Relaxed structures from a DFT study of Pt on Nb's site in Nb2O5 (C2/c)

They can include metastable forms and reference structures, such as a clean host or a free molecule. Learned potentials proposed many of the starting structures, and made any amorphous part.

A periodic cell (Nb19O50Pt, charge +3, net moment 2 μB), relaxed in HSE06:
70
Lattice="6.3972 -7.3394 0.0298 -7.8231 -2.4465 5.3619 -4.9713 -7.3394 -5.4214" pbc="T T T"
Nb -0.899 -13.419 -4.104
Nb -3.567 -10.959 -4.052
O -5.255 -6.839 -3.876
Pt -3.477 -6.085 -3.778
O -1.737 -15 -3.366
O -1.717 -10.116 -3.377
O -4.233 -9.476 -2.855
O 2.168 -11.959 -2.782
O -0.709 -12.496 -2.607
O -7.173 -10.047 -2.606
O -0.728 -7.606 -2.569
O -3.229 -11.859 -2.1
O -3.245 -6.962 -2.065
O 3.178 -9.452 -2.012
Nb -4.187 -13.312 -1.431
O -6.023 -12.83 -1.368
Nb -1.395 -10.915 -1.381
Nb -7.893 -8.563 -1.416
Nb 2.194 -6.108 -1.395
Nb 2.199 -10.929 -1.267
O 0.384 -10.318 -1.326
Nb -4.307 -8.584 -1.308
O -6.091 -7.947 -1.323
Nb -1.354 -6.061 -1.34
O 0.401 -5.416 -1.339
O -2.575 -14.395 -0.693
O -8.859 -11.911 -0.713
O -2.445 -9.453 -0.73
O 3.968 -7.007 -0.684
O -2.426 -4.554 -0.69
O -4.936 -10.113 -0.194
O -4.93 -5.176 -0.167
O 1.477 -7.581 -0.119
O 1.468 -2.617 -0.097
O -5.047 -15.006 0.02
O -7.778 -14.463 0.069
O -1.504 -12.001 0.057
O -8.04 -9.547 0.102
O -1.449 -7.083 0.109
O -1.442 -2.17 0.116
O -4.002 -12.65 0.625
O -3.944 -7.695 0.614
O -3.947 -2.784 0.63
O -10.407 -10.04 0.691
O 2.461 -5.196 0.71
Nb -8.44 -11.089 1.345
Nb -4.881 -11.064 1.338
O -0.355 -9.247 1.316
Nb -2.142 -8.587 1.317
O -6.753 -6.808 1.281
Nb -4.936 -6.168 1.298
Nb -8.506 -6.128 1.251
Nb -2.165 -3.708 1.328
O -6.7 -11.717 1.356
Nb 1.412 -8.575 1.351
O -0.346 -4.317 1.357
O -3.169 -10.136 1.957
O -9.561 -7.701 1.991
O -3.166 -5.223 1.99
O -5.665 -9.528 2.49
O -5.697 -4.649 2.479
O 0.735 -7.087 2.592
O -8.561 -5.15 2.735
O -2.171 -7.603 2.79
O -4.688 -2.127 3.329
O -4.65 -7.016 3.352
Nb -5.663 -3.677 3.937
Nb -2.837 -10.985 4.022
Nb -2.861 -6.09 4.026
O -1.051 -10.329 4.054

A periodic cell (Nb19O50Pt, charge +2, net moment 3 μB), relaxed in HSE06 with forces of up to 0.13 eV/Å left:
70
Lattice="6.3972 -7.3394 0.0298 -7.8231 -2.4465 5.3619 -4.9713 -7.3394 -5.4214" pbc="T T T"
Nb -3.512 -11.04 -4.096
Nb -0.682 -13.507 -4.045
O -5.317 -6.809 -3.986
Pt -3.517 -6.076 -3.807
O -1.734 -15.014 -3.357
O -1.722 -10.105 -3.391
O 2.132 -11.95 -2.796
O -4.238 -9.511 -2.849
O -0.755 -12.466 -2.592
O -7.168 -10.061 -2.604
O -0.745 -7.598 -2.593
O -3.248 -11.852 -2.088
O -3.283 -6.948 -2.079
O 3.18 -9.454 -1.997
Nb -4.184 -13.314 -1.413
O -6.025 -12.833 -1.351
Nb -1.396 -10.943 -1.388
Nb -7.88 -8.558 -1.413
Nb -4.28 -8.583 -1.352
Nb -1.367 -6.062 -1.361
Nb 2.19 -10.936 -1.272
O 0.381 -10.315 -1.325
O -6.09 -7.954 -1.329
Nb 2.206 -6.084 -1.338
O 0.396 -5.423 -1.34
O -2.561 -14.385 -0.684
O -8.852 -11.898 -0.709
O -2.455 -9.453 -0.735
O 3.965 -7.007 -0.658
O -2.433 -4.56 -0.702
O -4.943 -10.089 -0.164
O -4.931 -5.171 -0.165
O 1.468 -7.582 -0.107
O 1.475 -2.62 -0.102
O -5.046 -15.019 -0.01
O -7.811 -14.443 0.074
O -1.505 -11.988 0.072
O -8.025 -9.546 0.101
O -1.458 -7.085 0.085
O -1.443 -2.186 0.116
O -3.995 -12.623 0.64
O -3.944 -7.691 0.626
O -3.944 -2.782 0.637
O -10.454 -10.036 0.686
O 2.468 -5.195 0.684
Nb -8.451 -11.095 1.326
O -0.347 -9.228 1.324
Nb -2.14 -8.594 1.314
O -6.758 -6.799 1.281
Nb -4.937 -6.178 1.296
Nb -8.524 -6.133 1.268
O -0.338 -4.329 1.34
Nb -2.145 -3.717 1.33
O -6.704 -11.715 1.363
Nb -4.894 -11.04 1.351
Nb 1.439 -8.571 1.363
O -3.151 -10.13 1.974
O -9.576 -7.681 1.988
O -3.161 -5.227 1.989
O -5.637 -9.532 2.549
O -5.688 -4.645 2.472
O 0.734 -7.08 2.608
O -8.566 -5.154 2.749
O -2.168 -7.599 2.785
O -4.649 -7.001 3.346
O -4.691 -2.13 3.346
Nb -5.674 -3.678 3.938
Nb -2.843 -10.976 4.037
O -1.056 -10.334 4.012
Nb -2.867 -6.09 4.024

A periodic cell (Nb19O50Pt, charge +1, net moment 2 μB), relaxed in HSE06 with forces of up to 0.17 eV/Å left:
70
Lattice="6.3972 -7.3394 0.0298 -7.8231 -2.4465 5.3619 -4.9713 -7.3394 -5.4214" pbc="T T T"
Nb -0.647 -13.523 -4.055
Nb -3.512 -11.047 -4.105
O -5.291 -6.836 -4.036
Pt -3.467 -6.121 -3.846
O -1.727 -15.009 -3.392
O -1.744 -10.119 -3.388
O 2.153 -11.98 -2.81
O -4.242 -9.528 -2.838
O -0.741 -12.478 -2.595
O -7.153 -10.049 -2.616
O -0.764 -7.59 -2.57
O -3.246 -11.867 -2.072
O -3.266 -6.961 -2.095
O 3.156 -9.46 -2.01
Nb -4.187 -13.325 -1.401
Nb -1.4 -10.95 -1.403
Nb -4.274 -8.578 -1.354
Nb -7.853 -8.546 -1.413
O -6.058 -7.908 -1.371
O -6.022 -12.833 -1.345
Nb 2.178 -10.965 -1.301
O 0.379 -10.329 -1.339
Nb -1.374 -6.065 -1.349
Nb 2.198 -6.082 -1.319
O 0.39 -5.425 -1.33
O -2.542 -14.368 -0.681
O -8.847 -11.9 -0.709
O -2.449 -9.449 -0.732
O 3.961 -7.007 -0.658
O -2.44 -4.562 -0.709
O -4.948 -10.073 -0.158
O 1.46 -7.587 -0.101
O -4.936 -5.153 -0.144
O 1.445 -2.709 -0.146
O -4.976 -15.03 -0.025
O -7.814 -14.444 0.078
O -1.504 -11.978 0.072
O -7.864 -9.512 0.077
O -1.465 -7.078 0.099
O -1.455 -2.189 0.097
O -3.952 -7.667 0.647
O -3.952 -2.783 0.637
O -4.01 -12.62 0.652
O -10.381 -10.127 0.656
O 2.471 -5.213 0.691
O -6.779 -11.646 1.322
Nb -4.986 -11.052 1.343
Nb -8.597 -11.011 1.298
O -0.356 -9.216 1.332
Nb -2.164 -8.605 1.328
O -6.756 -6.772 1.3
Nb -8.537 -6.132 1.262
Nb -4.945 -6.142 1.337
O -0.352 -4.337 1.344
Nb -2.144 -3.708 1.326
Nb 1.44 -8.584 1.367
O -3.173 -10.127 1.977
O -9.538 -7.707 1.961
O -3.15 -5.223 1.998
O -5.644 -9.53 2.566
O 0.737 -7.083 2.616
O -5.647 -4.63 2.562
O -2.173 -7.6 2.793
O -8.579 -5.157 2.751
O -4.644 -7.006 3.363
O -4.675 -2.108 3.362
Nb -2.862 -10.981 4.015
O -1.08 -10.325 4.012
Nb -2.867 -6.082 4.037
Nb -5.688 -3.62 4.034

A periodic cell (Nb19O50Pt, net moment 1 μB), relaxed in HSE06 with forces of up to 0.25 eV/Å left:
70
Lattice="6.3972 -7.3394 0.0298 -7.8231 -2.4465 5.3619 -4.9713 -7.3394 -5.4214" pbc="T T T"
Nb -0.634 -13.535 -4.066
Nb -3.518 -11.06 -4.084
O -5.304 -6.796 -4.07
Pt -3.449 -6.107 -3.856
O -1.722 -15.028 -3.399
O -1.75 -10.123 -3.386
O 2.171 -11.96 -2.816
O -4.244 -9.536 -2.829
O -0.742 -12.486 -2.594
O -7.142 -10.058 -2.618
O -0.761 -7.588 -2.577
O -3.249 -11.895 -2.035
O 3.152 -9.446 -2.004
O -3.254 -6.975 -2.048
Nb -4.214 -13.393 -1.364
Nb -1.424 -10.983 -1.404
Nb -4.252 -8.556 -1.361
Nb -7.837 -8.541 -1.413
O -6.045 -7.901 -1.38
Nb -1.404 -6.071 -1.352
O -6.028 -12.835 -1.338
Nb 2.159 -10.963 -1.317
O 0.363 -10.339 -1.349
Nb 2.179 -6.078 -1.314
O 0.374 -5.434 -1.336
O -2.5 -14.371 -0.687
O -8.844 -11.899 -0.719
O -2.447 -9.454 -0.718
O 3.958 -7 -0.659
O -2.442 -4.558 -0.709
O -4.982 -15.041 -0.164
O -4.947 -10.052 -0.145
O 1.46 -7.598 -0.11
O -4.941 -5.148 -0.14
O 1.449 -2.712 -0.122
O -7.845 -14.422 0.082
O -1.483 -11.979 0.09
O -7.842 -9.513 0.071
O -1.463 -7.076 0.104
O -1.459 -2.182 0.103
O -10.341 -10.134 0.621
O -3.952 -2.785 0.639
O -3.983 -12.581 0.671
O -3.952 -7.661 0.662
O 2.447 -5.219 0.689
O -6.782 -11.645 1.312
Nb -8.615 -11.007 1.291
Nb -4.994 -11.05 1.337
O -0.353 -9.212 1.341
Nb -2.163 -8.608 1.329
O -6.754 -6.77 1.312
Nb -8.545 -6.132 1.276
Nb -4.953 -6.134 1.343
O -0.361 -4.343 1.339
Nb -2.148 -3.709 1.321
Nb 1.448 -8.583 1.37
O -3.168 -10.12 1.989
O -9.523 -7.69 1.951
O -3.152 -5.224 1.997
O -5.646 -9.524 2.57
O 0.75 -7.078 2.595
O -5.64 -4.631 2.581
O -2.177 -7.597 2.792
O -8.577 -5.158 2.768
O -4.652 -7.005 3.366
O -4.663 -2.111 3.353
Nb -2.872 -10.981 4.014
O -1.086 -10.34 4.009
Nb -2.878 -6.083 4.035
Nb -5.689 -3.602 4.054

A periodic cell (Nb19O50Pt, charge -1), relaxed in HSE06 with forces of up to 0.17 eV/Å left:
70
Lattice="6.3972 -7.3394 0.0298 -7.8231 -2.4465 5.3619 -4.9713 -7.3394 -5.4214" pbc="T T T"
Nb -0.619 -13.529 -4.085
O -5.287 -6.78 -4.099
Nb -3.525 -11.098 -4.042
Pt -3.435 -6.096 -3.858
O -1.704 -15.034 -3.414
O -1.752 -10.116 -3.39
O 2.173 -11.951 -2.82
O -4.246 -9.54 -2.821
O -0.723 -12.5 -2.608
O -7.132 -10.054 -2.633
O -0.764 -7.585 -2.583
O -3.232 -11.922 -2.017
O 3.144 -9.44 -2.005
O -3.252 -6.977 -2.037
O -6.07 -12.754 -1.394
Nb -1.514 -11.046 -1.411
O 0.327 -10.375 -1.374
Nb -4.247 -8.554 -1.356
Nb -7.835 -8.527 -1.409
O -6.031 -7.9 -1.384
Nb -1.418 -6.066 -1.35
Nb -4.327 -13.576 -1.256
Nb 2.109 -10.952 -1.322
Nb 2.175 -6.074 -1.317
O 0.369 -5.439 -1.341
O -2.394 -14.34 -0.69
O -8.849 -11.891 -0.717
O -2.451 -9.454 -0.704
O 3.963 -7 -0.67
O -2.447 -4.562 -0.715
O -4.923 -14.929 -0.176
O -4.948 -10.04 -0.132
O 1.464 -7.608 -0.128
O -4.947 -5.149 -0.138
O 1.457 -2.713 -0.076
O -7.847 -14.411 0.067
O -1.46 -11.965 0.128
O -7.832 -9.515 0.069
O -1.459 -7.073 0.105
O -1.463 -2.179 0.1
O -10.328 -10.12 0.609
O -3.957 -2.785 0.635
O -3.962 -12.563 0.684
O -3.95 -7.655 0.666
O 2.444 -5.231 0.68
O -6.78 -11.648 1.309
Nb -4.995 -11.053 1.338
Nb -8.621 -11.011 1.291
O -0.353 -9.214 1.341
Nb -2.158 -8.614 1.324
O -6.745 -6.777 1.33
Nb -8.533 -6.132 1.275
Nb -4.952 -6.133 1.35
O -0.374 -4.344 1.318
Nb -2.162 -3.702 1.312
Nb 1.449 -8.557 1.38
O -9.509 -7.681 1.949
O -3.161 -10.119 1.995
O -3.165 -5.22 1.993
O -5.644 -9.52 2.566
O 0.76 -7.093 2.57
O -5.645 -4.638 2.597
O -2.174 -7.591 2.784
O -8.573 -5.161 2.776
O -4.66 -7.008 3.359
O -4.653 -2.122 3.354
Nb -2.878 -10.987 4.005
O -1.087 -10.343 4.014
Nb -2.868 -6.059 4.022
Nb -5.69 -3.608 4.074

A periodic cell (Nb19O50Pt, charge -2, net moment 1 μB), relaxed in HSE06 with forces of up to 0.11 eV/Å left:
70
Lattice="6.3972 -7.3394 0.0298 -7.8231 -2.4465 5.3619 -4.9713 -7.3394 -5.4214" pbc="T T T"
Nb -0.632 -13.537 -4.076
O -5.334 -6.811 -4.09
Nb -3.526 -11.115 -4.031
Pt -3.474 -6.097 -3.86
O -1.714 -15.04 -3.387
O -1.746 -10.149 -3.393
O 2.052 -11.775 -2.796
O -4.243 -9.538 -2.823
O -0.718 -12.506 -2.583
O -7.12 -10.067 -2.613
O -0.782 -7.592 -2.593
O -3.234 -11.917 -2.022
O 3.162 -9.402 -1.985
O -3.282 -6.974 -2.019
O -6.059 -12.756 -1.393
Nb -1.508 -11.06 -1.404
Nb -7.832 -8.541 -1.397
O -6.033 -7.906 -1.371
Nb -1.447 -6.071 -1.37
Nb 2.085 -10.918 -1.289
O 0.286 -10.32 -1.312
Nb -4.242 -8.558 -1.349
Nb 2.161 -6.085 -1.315
O 0.355 -5.455 -1.343
Nb -4.327 -13.594 -1.237
O -8.804 -11.948 -0.758
O -2.392 -14.351 -0.68
O -2.458 -9.456 -0.701
O 3.957 -7.007 -0.664
O -2.456 -4.557 -0.709
O -4.929 -14.945 -0.198
O -4.939 -10.047 -0.114
O 1.465 -7.621 -0.123
O -4.953 -5.138 -0.125
O 1.455 -2.763 -0.088
O -7.842 -14.437 0.077
O -1.463 -11.972 0.139
O -7.814 -9.529 0.076
O -1.462 -7.078 0.092
O -1.457 -2.188 0.113
O -10.234 -10.291 0.53
O -3.957 -12.578 0.689
O -3.948 -7.662 0.672
O 2.427 -5.253 0.682
O -3.945 -2.763 0.716
O -6.754 -11.676 1.29
Nb -8.624 -11.045 1.285
Nb -2.16 -8.627 1.309
O -6.748 -6.793 1.329
Nb -8.545 -6.145 1.291
O -0.376 -4.355 1.333
Nb -2.168 -3.713 1.328
Nb -4.996 -11.07 1.356
O -0.357 -9.225 1.352
Nb 1.443 -8.556 1.402
Nb -4.963 -6.135 1.357
O -3.145 -10.12 2.004
O -9.518 -7.663 1.962
O -3.143 -5.244 1.988
O -5.656 -9.532 2.567
O 0.76 -7.088 2.568
O -5.619 -4.678 2.595
O -2.155 -7.611 2.78
O -8.567 -5.161 2.787
O -4.658 -7.039 3.356
O -4.657 -2.133 3.374
Nb -2.874 -10.99 4.021
O -1.068 -10.364 4.028
Nb -2.845 -6.1 4.017
Nb -5.671 -3.633 4.093

A periodic cell (Nb19O50Pt, charge -3), relaxed in HSE06 with forces of up to 0.17 eV/Å left:
70
Lattice="6.3972 -7.3394 0.0298 -7.8231 -2.4465 5.3619 -4.9713 -7.3394 -5.4214" pbc="T T T"
Nb -0.71 -13.555 -4.105
O -5.712 -7.204 -4.093
Nb -3.562 -11.111 -4.029
Pt -3.403 -6.19 -3.857
O -1.751 -10.129 -3.429
O -1.856 -15.046 -3.332
O 2.218 -12.007 -2.823
O -4.263 -9.558 -2.818
O -0.69 -12.527 -2.554
O -7.142 -10.028 -2.634
O -0.748 -7.618 -2.581
O -3.218 -11.911 -2.046
O 3.161 -9.446 -2.02
O -3.232 -7.037 -2.008
Nb -1.479 -11.083 -1.468
O -6.072 -12.767 -1.351
Nb 2.115 -10.984 -1.371
O 0.359 -10.341 -1.445
Nb -4.224 -8.567 -1.354
Nb -7.83 -8.505 -1.398
Nb -1.454 -6.077 -1.383
O -6.039 -7.916 -1.335
Nb 2.146 -6.083 -1.334
Nb -4.335 -13.632 -1.212
O 0.363 -5.488 -1.236
O -2.378 -14.313 -0.655
O -8.832 -11.943 -0.727
O -2.463 -9.45 -0.707
O 3.881 -7.006 -0.699
O -2.442 -4.578 -0.702
O -4.891 -14.978 -0.168
O -4.917 -5.131 -0.152
O -4.952 -10.057 -0.127
O 1.442 -7.648 -0.123
O 1.425 -2.721 -0.073
O -7.83 -14.469 0.076
O -1.357 -11.857 0.119
O -7.832 -9.531 0.064
O -1.454 -7.085 0.108
O -1.483 -2.223 0.065
O -10.282 -10.197 0.597
O -3.935 -12.559 0.686
O -3.953 -7.652 0.66
O 2.351 -5.242 0.659
O -3.967 -2.788 0.656
O -6.758 -11.686 1.284
Nb -8.615 -11.026 1.281
Nb -2.156 -8.609 1.293
O -6.674 -6.72 1.288
Nb -4.929 -6.113 1.349
Nb -8.498 -6.045 1.291
O -0.406 -4.343 1.347
Nb -2.192 -3.686 1.314
Nb -4.996 -11.055 1.352
O -0.38 -9.251 1.366
Nb 1.43 -8.571 1.394
O -3.199 -10.07 2.003
O -3.142 -5.216 2.016
O -9.066 -7.49 2.169
O -5.711 -9.532 2.542
O 0.69 -7.102 2.586
O -5.626 -4.633 2.611
O -2.177 -7.589 2.776
O -8.508 -4.969 2.757
O -4.67 -7.025 3.358
O -4.675 -2.139 3.398
Nb -2.856 -10.962 4.018
Nb -2.853 -6.098 4.033
O -1.077 -10.282 4.07
Nb -5.699 -3.612 4.105

A periodic cell (Nb19O50Pt, charge +3, net moment 2 μB), relaxed in DD-RSH-CAM with forces of up to 0.16 eV/Å left:
70
Lattice="6.3972 -7.3394 0.0298 -7.8231 -2.4465 5.3619 -4.9713 -7.3394 -5.4214" pbc="T T T"
Nb -0.926 -13.394 -4.103
Nb -3.569 -10.929 -4.04
O -5.263 -6.867 -3.894
Pt -3.475 -6.083 -3.735
O -1.748 -14.977 -3.355
O -1.705 -10.098 -3.373
O -4.21 -9.473 -2.838
O 2.163 -11.975 -2.737
O -0.728 -12.481 -2.617
O -7.197 -10.032 -2.629
O -0.732 -7.598 -2.595
O -3.23 -11.844 -2.122
O 3.18 -9.465 -2.021
O -3.248 -6.969 -2.036
Nb -4.17 -13.287 -1.452
O -6.016 -12.871 -1.369
Nb -1.389 -10.913 -1.386
Nb -7.896 -8.577 -1.427
Nb 2.197 -6.121 -1.393
Nb 2.203 -10.935 -1.255
O 0.387 -10.345 -1.311
Nb -4.298 -8.583 -1.298
O -6.088 -7.981 -1.336
Nb -1.362 -6.068 -1.345
O 0.402 -5.46 -1.34
O -2.611 -14.413 -0.687
O -8.849 -11.929 -0.72
O -2.438 -9.462 -0.722
O 3.97 -7.019 -0.679
O -2.422 -4.559 -0.673
O -4.911 -10.109 -0.175
O 1.497 -7.573 -0.1
O -4.913 -5.164 -0.134
O 1.487 -2.599 -0.08
O -1.533 -12.016 0.024
O -5.054 -14.982 0.051
O -7.779 -14.479 0.053
O -8.04 -9.557 0.074
O -1.462 -7.092 0.09
O -1.455 -2.185 0.088
O -4.02 -12.66 0.607
O -3.946 -7.691 0.61
O -3.945 -2.771 0.633
O -10.408 -10.039 0.693
O 2.461 -5.176 0.709
Nb -8.515 -6.13 1.238
Nb -8.428 -11.081 1.337
Nb -4.871 -11.061 1.343
O -0.352 -9.206 1.32
Nb -2.142 -8.583 1.307
O -6.756 -6.773 1.27
Nb -4.932 -6.168 1.306
Nb -2.172 -3.702 1.318
O -6.69 -11.687 1.354
Nb 1.42 -8.565 1.358
O -0.346 -4.27 1.362
O -3.168 -10.128 1.958
O -9.561 -7.693 2.016
O -3.16 -5.216 1.996
O -5.647 -9.539 2.507
O -5.681 -4.663 2.493
O 0.747 -7.08 2.6
O -8.58 -5.141 2.698
O -2.186 -7.599 2.769
O -4.65 -7.029 3.35
O -4.697 -2.136 3.332
Nb -5.66 -3.692 3.937
Nb -2.846 -10.992 4.014
O -1.051 -10.37 4.043
Nb -2.86 -6.104 4.017

A periodic cell (Nb19O50Pt, charge +2, net moment 3 μB), relaxed in DD-RSH-CAM with forces of up to 0.19 eV/Å left:
70
Lattice="6.3972 -7.3394 0.0298 -7.8231 -2.4465 5.3619 -4.9713 -7.3394 -5.4214" pbc="T T T"
Nb -0.902 -13.403 -4.093
O -5.244 -6.832 -4.089
Nb -3.562 -10.963 -4.018
Pt -3.461 -6.075 -3.8
O -1.731 -14.988 -3.371
O -1.715 -10.102 -3.373
O 2.168 -11.957 -2.788
O -4.209 -9.487 -2.82
O -0.746 -12.491 -2.602
O -7.184 -10.036 -2.635
O -0.755 -7.594 -2.61
O -3.241 -11.884 -2.068
O 3.174 -9.465 -2.01
O -3.26 -6.967 -2.024
Nb -4.198 -13.381 -1.382
Nb -1.419 -10.94 -1.37
Nb -7.872 -8.564 -1.417
O -6.067 -7.958 -1.374
Nb -1.397 -6.079 -1.359
Nb 2.177 -6.11 -1.372
O -6.025 -12.876 -1.34
Nb 2.182 -10.959 -1.297
O 0.369 -10.367 -1.328
Nb -4.262 -8.546 -1.315
O 0.38 -5.472 -1.344
O -2.523 -14.401 -0.694
O -8.848 -11.921 -0.707
O -2.448 -9.458 -0.703
O 3.959 -7.016 -0.669
O -2.432 -4.564 -0.688
O -4.93 -10.065 -0.15
O -5.008 -15.028 -0.136
O 1.485 -7.579 -0.093
O -4.912 -5.164 -0.134
O 1.492 -2.614 -0.051
O -7.824 -14.462 0.066
O -1.49 -11.996 0.062
O -7.994 -9.561 0.072
O -1.469 -7.088 0.089
O -1.466 -2.189 0.096
O -3.958 -12.584 0.637
O -3.945 -7.678 0.635
O -3.953 -2.776 0.636
O -10.407 -10.022 0.653
O 2.451 -5.193 0.721
Nb -8.44 -11.088 1.326
Nb -4.875 -11.043 1.334
O -0.354 -9.2 1.328
Nb -2.148 -8.58 1.319
O -6.748 -6.768 1.288
Nb -4.941 -6.16 1.318
Nb -8.526 -6.133 1.267
Nb -2.179 -3.701 1.318
O -6.701 -11.681 1.36
Nb 1.428 -8.58 1.36
O -0.353 -4.272 1.359
O -3.166 -10.116 1.977
O -9.549 -7.672 1.986
O -3.161 -5.216 2.01
O -5.647 -9.536 2.533
O -5.671 -4.658 2.519
O 0.765 -7.091 2.607
O -8.575 -5.149 2.732
O -2.189 -7.589 2.777
O -4.687 -2.14 3.342
O -4.661 -7.024 3.36
Nb -2.867 -10.995 4.023
O -1.068 -10.389 4.025
Nb -2.868 -6.099 4.025
Nb -5.678 -3.675 3.962

A periodic cell (Nb19O50Pt, charge +1, net moment 2 μB), relaxed in DD-RSH-CAM with forces of up to 0.16 eV/Å left:
70
Lattice="6.3972 -7.3394 0.0298 -7.8231 -2.4465 5.3619 -4.9713 -7.3394 -5.4214" pbc="T T T"
Nb -0.643 -13.517 -4.058
Nb -3.503 -11.034 -4.106
O -5.309 -6.812 -4.015
Pt -3.466 -6.135 -3.806
O -1.731 -14.996 -3.381
O -1.74 -10.103 -3.386
O 2.166 -12.002 -2.766
O -4.23 -9.528 -2.822
O -0.753 -12.461 -2.616
O -7.171 -10.037 -2.638
O -0.77 -7.581 -2.584
O -3.247 -11.856 -2.099
O -3.259 -6.984 -2.074
O 3.155 -9.472 -2.02
Nb -4.17 -13.299 -1.417
Nb -1.391 -10.948 -1.416
Nb -7.859 -8.553 -1.428
O -6.062 -7.951 -1.367
O -6.016 -12.873 -1.345
Nb 2.191 -10.974 -1.288
O 0.385 -10.358 -1.329
Nb -4.274 -8.592 -1.343
Nb -1.37 -6.07 -1.348
Nb 2.209 -6.088 -1.31
O 0.396 -5.461 -1.326
O -2.581 -14.389 -0.672
O -8.838 -11.912 -0.71
O -2.443 -9.462 -0.727
O 3.968 -7.018 -0.653
O -2.434 -4.568 -0.697
O -4.928 -10.073 -0.139
O 1.48 -7.579 -0.085
O -4.921 -5.143 -0.113
O 1.46 -2.696 -0.137
O -4.995 -15.048 0.009
O -1.534 -11.997 0.032
O -7.819 -14.454 0.056
O -7.884 -9.513 0.052
O -1.479 -7.088 0.082
O -1.469 -2.199 0.067
O -4.032 -12.631 0.635
O -3.958 -7.658 0.645
O -3.95 -2.768 0.634
O -10.365 -10.129 0.652
O 2.46 -5.192 0.676
Nb -8.55 -6.13 1.246
O -6.777 -11.602 1.317
Nb -8.608 -10.994 1.29
O -0.355 -9.176 1.333
Nb -2.169 -8.597 1.319
O -6.766 -6.73 1.294
Nb -4.942 -6.136 1.346
O -0.349 -4.293 1.349
Nb -2.146 -3.703 1.318
Nb -4.987 -11.049 1.352
Nb 1.445 -8.572 1.373
O -3.168 -10.118 1.981
O -9.542 -7.707 1.984
O -3.144 -5.213 2
O -5.623 -9.537 2.587
O 0.752 -7.077 2.626
O -5.629 -4.637 2.582
O -8.603 -5.148 2.714
O -2.186 -7.595 2.774
O -4.641 -7.014 3.359
O -4.677 -2.112 3.354
Nb -2.865 -10.985 4.002
O -1.076 -10.364 4.013
Nb -2.868 -6.088 4.028
Nb -5.678 -3.627 4.038

A periodic cell (Nb19O50Pt, net moment 1 μB), relaxed in DD-RSH-CAM with forces of up to 0.15 eV/Å left:
70
Lattice="6.3972 -7.3394 0.0298 -7.8231 -2.4465 5.3619 -4.9713 -7.3394 -5.4214" pbc="T T T"
Nb -0.631 -13.527 -4.07
Nb -3.511 -11.047 -4.079
O -5.307 -6.774 -4.054
Pt -3.447 -6.113 -3.829
O -1.722 -15.013 -3.391
O -1.747 -10.106 -3.384
O 2.184 -11.975 -2.793
O -4.227 -9.535 -2.811
O -0.757 -12.473 -2.617
O -7.16 -10.044 -2.64
O -0.776 -7.58 -2.597
O -3.255 -11.897 -2.05
O 3.15 -9.461 -2.012
O -3.253 -6.986 -2.033
Nb -4.203 -13.387 -1.365
Nb -1.422 -10.983 -1.415
Nb -4.25 -8.562 -1.351
Nb -7.843 -8.545 -1.424
O -6.049 -7.937 -1.379
Nb -1.408 -6.08 -1.356
O -6.025 -12.879 -1.334
Nb 2.169 -10.978 -1.31
O 0.368 -10.375 -1.345
Nb 2.186 -6.084 -1.305
O 0.376 -5.475 -1.335
O -2.516 -14.383 -0.681
O -8.837 -11.912 -0.716
O -2.442 -9.465 -0.713
O 3.963 -7.012 -0.65
O -2.437 -4.567 -0.701
O -4.979 -15.059 -0.156
O -4.93 -10.043 -0.123
O 1.479 -7.59 -0.091
O -4.924 -5.14 -0.115
O 1.463 -2.699 -0.106
O -7.86 -9.518 0.047
O -7.856 -14.435 0.063
O -1.505 -11.992 0.056
O -1.475 -7.084 0.087
O -1.475 -2.193 0.076
O -10.336 -10.125 0.613
O -3.953 -2.772 0.634
O -3.989 -12.575 0.661
O -3.956 -7.65 0.661
O 2.437 -5.202 0.68
O -6.778 -11.603 1.309
Nb -8.621 -10.996 1.281
Nb -4.989 -11.043 1.345
O -0.353 -9.174 1.343
Nb -2.169 -8.599 1.322
O -6.76 -6.726 1.308
Nb -8.557 -6.129 1.264
O -0.36 -4.298 1.345
Nb -2.154 -3.702 1.315
Nb 1.453 -8.575 1.377
Nb -4.949 -6.127 1.353
O -3.162 -10.11 1.996
O -9.526 -7.687 1.963
O -3.146 -5.213 2.002
O -5.627 -9.532 2.594
O 0.766 -7.078 2.611
O -5.621 -4.638 2.601
O -8.599 -5.152 2.738
O -2.191 -7.591 2.774
O -4.666 -2.117 3.347
O -4.651 -7.015 3.363
Nb -2.877 -10.987 4.004
O -1.085 -10.383 4.009
Nb -2.881 -6.091 4.029
Nb -5.683 -3.609 4.059
